First-principles data

LiGdHg2Cd12S16 (space group I-42m) (temperature: 300) was studied in self-consistent phonons (a learned potential corrected by r²SCAN+rVV10, on DFT's structure as the potential relaxed it when warm), where its static frequency of the softest supercell mode at 300 K from SCPH with an r2SCAN-corrected MLIP equals 20 1/cm, its static-limit frequency of the lowest-lying mode that doubles the unit cell, from SCPH at 300 K with a machine-learned potential corrected to the r2SCAN level equals 20 1/cm, its static frequency of the lowest-lying zone-centre optic mode at 300 K by SCPH with an interatomic potential corrected to the r2SCAN level equals 29 1/cm, its anharmonicity score σ^A with quantum zero-point fluctuations at 300 K from SCPH using an r2SCAN-corrected machine-learned potential equals 0.28, its SCPH volume V at T = 300 K with an interatomic potential corrected to the r2SCAN level equals 25.21 Å3/atom and its vibrational free energy at 300 K from SCPH with an r2SCAN-corrected potential equals -31.0 meV per atom. B4Hf3In2 (space group P-6m2, no. 187) was studied in r2SCAN, where its incompressibility equals 153 GPa. The (120) surface of NiPtGe2 (space group Pmn21) (no spin) was studied in r2SCAN, where its surface formation energy equals 1.18 J/m2. La4SnO4Cl2 (space group I4/mmm) was studied in a learned potential, on slabs that it relaxed and DFT didn't, where its area-weighted surface energy of the Wulff shape (MLIP-relaxed slabs, no DFT relaxation) equals 0.62 J/m2, its Wulff area fraction of the main facet family from slabs relaxed with a machine-learning potential but not with DFT equals 48 %, its flatness of the equilibrium crystal shape from slabs relaxed with a machine-learning potential rather than DFT equals 2.61, its Wulff shape elongation (MLIP-relaxed slabs, no DFT relaxation) equals 1 and its sphericity of the equilibrium crystal shape from slabs relaxed with a machine-learning potential rather than DFT equals 0.80. Within r2SCAN, Ba4KS4Si (space group Pban, no. 50) is found to have a crystal density of 3.77 g/cm³, an energy relative to the most stable decomposition products of 26 meV per atom and an E_coh of 4.48 eV per atom. Within r2SCAN, Hf4N12TaZr7 (space group C2/m, no. 12) is found to have an incompressibility of 276 GPa. Within HSE06, LiTlBr4 (space group P21/c) is found to have a calculated E_gap of 2.70 eV. Al4B32BaGe2TiW29 (space group Cmmm, no. 65) was studied in r2SCAN, where its shear elastic modulus equals 139 GPa and its elastic modulus (E) equals 340 GPa. Within r2SCAN, GeN2Sc3 (space group P63/mmc, no. 194) is found to have a shear elastic modulus of 109 GPa and an elastic modulus (E) of 263 GPa. Within r2SCAN, the (131) surface of LaNiGe2 (space group Cmcm) (remark: on (131), next to La and Ni) is found to have a CH4 dissociated-state energy with the fragments next to each other (r2SCAN meta-GGA) of 0.44 eV. Within r2SCAN, ordered Mg0.625Zn0.375O (space group I4/mmm, no. 139) is found to have a calculated E_gap of 2.78 eV. AgNbO3 (space group R3c) was studied in HSE06, where its calculated smallest direct gap equals 3.77 eV, its calculated band-gap energy (incl. SOC) equals 3.62 eV, its crystal density equals 6.72 g/cm³ and its energy relative to the most stable decomposition products equals 42 meV per atom. Experimentally, AgNbO3 (Pbcm) has a band gap of 2.8 eV (polycrystal, UV-vis absorption). Experimentally, AgNbO3 (perovskite type) has a density of 6.782 g/cm³ (X-ray cell volume). Within an estimate of Ce³⁺'s light (PBEsol ΔSCF and a learned potential's force constants, scaled to measurement), Al2CaLi2MgN4 (space group Pc, no. 7) is found to have a predicted energy of the 5d–4f luminescence of Ce³⁺ of 1.98 eV. Within r2SCAN, a (112) slab of AlCuS4Sn (space group I-4, no. 82) is found to have a surface formation energy of 0.59 J/m2. Within HSE06, Zr4As2O13 (space group C2) is found to have a calculated smallest direct gap of 5.31 eV and a calculated band-gap energy (incl. SOC) of 5.27 eV. Within r²SCAN+U+rVV10, Li2Ni5O6 (space group P-3m1, no. 164) (remark: the magnetic order is undecided) is found to have a largest atomic magnetic moment of 1.68 μ_B, a saturation magnetisation μ_0M_s of 0.00 T and an energy of the lowest non-ferromagnetic order relative to the ferromagnetic state of -88 meV per magnetic atom. Li2Ni2Mo3O12 (space group C2/c) was studied in r²SCAN+U, where its largest atomic magnetic moment equals 1.70 μ_B, its saturation magnetisation μ_0M_s equals 0.00 T and its energy of the lowest non-ferromagnetic order relative to the ferromagnetic state equals -1 meV per magnetic atom. MgO6Sc2Si (space group P21/c, no. 14) was studied in r2SCAN, where its formation enthalpy equals -3.38 eV per atom. Within r2SCAN, Si15C17 (space group P-42m) is found to have a crystal density of 3.24 g/cm³, an energy relative to the most stable decomposition products of 99 meV per atom and an E_coh of 6.41 eV per atom. The (110) surface of Zn3(BO3)2 (space group P-1) (against: CdTe) was studied in HSE06, as a correction to r²SCAN+rVV10, where its HSE06 ionization potential equals 8.03 eV and its HSE06 electron affinity equals 3.11 eV. B2SiTi2 (space group Cmmm, no. 65) was studied in r2SCAN, where its crystal density equals 4.22 g/cm³, its E_coh equals 6.11 eV per atom and its DOS at EF equals 0.234 per eV per atom. Within r²SCAN+rVV10 with independent particles and HSE06's gap, PbSrTe2 (space group I41/amd, no. 141) (gap: HSE06, wavelength: 589, thickness: 500) is found to have a polarization anisotropy of the absorption onset of 0.16 eV, a linear absorption coefficient at a wavelength of 589 nm of 13.96 per μm, a theoretical maximum solar cell efficiency for a film 500 nm thick of 22.0 % and an electronic contribution to the relative permittivity at the independent-particle level of 10.80. L12 Al3Hf was studied in PBEsol, where its formation enthalpy equals -0.38 eV per atom. In the lab, Al3Hf (I4/mmm) shows a formation enthalpy of -148 kJ/mol (powder, 300 K, high-temperature direct drop calorimetry). Li2PtSi3 (space group P63/mmc, no. 194) was studied in r2SCAN, where its incompressibility equals 116 GPa. Within r2SCAN, NiSi (space group I4/mmm) is found to have an average volume per atom of 15.7 Å3/atom. As measured, NiSi (Pnma) has a volume of 12.15 Å³/atom (diffraction). Within r²SCAN+rVV10, Ta2Ni10BiSe3 (space group Amm2) is found to have an E_exf per unit area of 41.1 meV/Å² and an E_exf (no vdW term) of 16.4 meV/Å². BiScO4 (space group I41md) was studied in HSE06, where its calculated E_gap equals 1.36 eV. Within a hydrogen-like model (on r²SCAN+rVV10's band mass), the H interstitial (H_{i}) in MgSe12Si4Sn5 (space group P312, no. 149) (remark: a hydrogen-like estimate) is found to have an acceptor level above the VBM of 0.00 eV and a depth of the defect's deepest level from the nearer band edge of 0.00 eV. Within r2SCAN, Ca5O8Y2 (space group C2/m, no. 12) is found to have an incompressibility of 108 GPa. ordered Cs0.5Rb0.5CO2 (space group Pmc21, no. 26) was studied in r²SCAN+rVV10, where its average volume per atom equals 16.9 Å3/atom. Within r2SCAN, the (001) surface of NaSc6HfTa2C6Cl6 (space group C2/m) is found to have a work function of 1.56 eV. As3Ge4Ru3 (space group Im-3m, no. 229) was studied in r²SCAN+rVV10, where its calculated E_gap equals 0.00 eV.